Calculated properties

We ran PET-OMat-S (machine-learned potential) on IrNiCu [#156] and found that its atomic volume is 12.7 A^3/atom.
As measured, TaS2 (Fmm2) has a volume of 35.06 Å³/atom (diffraction). When TaS2 [R-3m] is calculated with rev-vdW-DF2, the atomic volume is 19.2 A^3/atom.
As measured, ScB12 (Fm-3m) has a volume of 7.80 Å³/atom (diffraction). When ScB12 [#225] is calculated with PBEsol, the atomic volume is 7.7 A^3/atom.
We ran PBE+D3(BJ) on Sn2SeS3 [#164] and found that its atomic volume is 23.3 A^3/atom.
We ran LDA on Sc2InN3 [#139] and found that its atomic volume is 11.4 A^3/atom.
We ran PBE on InAlAsSb [R3m] and found that its atomic volume is 29.5 A^3/atom.
We ran MACE-MPA-0 (machine-learned potential) on Li2CdPd [#225] and found that its atomic volume is 15.4 A^3/atom.
We ran optB86b-vdW on GeSi3 [#12] and found that its atomic volume is 21.1 A^3/atom.
When Y2InGa9N12 [#1] is calculated with r2SCAN, the atomic volume is 12.7 A^3/atom.
We ran rigid-ion Morse (force field) on Sn3SiO8 [#10] and found that its atomic volume is 11.0 A^3/atom.
As measured, CuSe2 (Pnnm) has a volume of 20.40 Å³/atom (diffraction). When marcasite-type CuSe2 is calculated with SevenNet-l3i5 (machine-learned potential), the atomic volume is 19.9 A^3/atom.
In the lab, YAlO3 (P63/mmc) shows a volume of 12.34 Å³/atom (diffraction). We ran PBEsol on YAlO3 [#167] and found that its atomic volume is 10.0 A^3/atom.
When SnSiGe2 [#115] is calculated with PBE, the atomic volume is 25.8 A^3/atom.
When LiAg3H4F8 [#166] is calculated with SevenNet-l3i5 (machine-learned potential), the atomic volume is 13.3 A^3/atom.
We ran PBE on Y4NiPt3Sb4 [P-43m] and found that its atomic volume is 23.5 A^3/atom.
We ran r2SCAN on Pd4Ni2Sn2Ge [#6] and found that its atomic volume is 15.6 A^3/atom.
When B2NP [#160] is calculated with PBEsol, the atomic volume is 8.7 A^3/atom.
When V12FeCoNi2 [#202] is calculated with PBEsol, the atomic volume is 12.1 A^3/atom.
When CsNaCl2 [#166] is calculated with PBE, the atomic volume is 32.4 A^3/atom.
We ran PET-OMat-S (machine-learned potential) on Mn2CoNiAl2Si2 [#115] and found that its atomic volume is 11.2 A^3/atom.
When Sn7ZnO8 [#8] is calculated with PBE+D3(BJ), the atomic volume is 17.4 A^3/atom.
Experiment gives CoPt (P4/mmm) a volume of 13.34 Å³/atom (diffraction). We ran PBEsol on L10 CoPt [#123] and found that its atomic volume is 12.9 A^3/atom.
Experiment gives GeSe (Pnma) a volume of 22.57 Å³/atom (diffraction). When rhombohedral GeSe is calculated with PBEsol, the atomic volume is 21.8 A^3/atom.
When SnBiSbTe4 [#12] is calculated with r2SCAN+rVV10, the atomic volume is 33.4 A^3/atom.